Simulation summary

crystal	symmetry	measured	functional	atomic volume [A^3/atom]
trigonal SrGa₂H₂	#164	volume = 15.71 Å³/atom (diffraction)	PET-OMat-S (machine-learned potential)	15.8